{"formula": "K4Sn4As2SbP", "sg": "Cm, #8", "xc": "r2SCAN", "formation energy from the elements [eV/atom]": -0.46}
{"formula": "Ba4PbP", "sg": "P4/mmm", "xc": "HSE06", "formation energy from the elements [eV/atom]": -0.76}
{"formula": "B2 IrAl", "xc": "LDA", "remark": "doubtful: it includes the strain energy of another functional's geometry", "formation energy from the elements [eV/atom]": -0.98, "experimental value": "formation enthalpy = -185.5 kJ/mol (powder, direct synthesis calorimetry)"}
{"formula": "NbAlCo4 intermetallic", "sg": "Pmma, #51", "case": "2/2 SL", "xc": "PBEsol", "formation energy from the elements [eV/atom]": -0.22}
{"formula": "Zn2GaAl intermetallic", "sg": "C2/m, #12", "xc": "r²SCAN+D4", "remark": "doubtful: it includes the strain energy of another functional's geometry", "formation energy from the elements [eV/atom]": 0.06}
{"formula": "Sc6AsPS4", "sg": "Pmmm, #47", "case": "1/1 SL", "xc": "PBEsol", "formation energy from the elements [eV/atom]": -1.85}
{"formula": "CuGeAsTe", "sg": "R3m, #160", "xc": "PBEsol", "formation energy from the elements [eV/atom]": -0.01}
{"formula": "NbWS4", "sg": "R-3m", "case": "1 + 1 superlattice", "xc": "rev-vdW-DF2", "formation energy from the elements [eV/atom]": -0.92}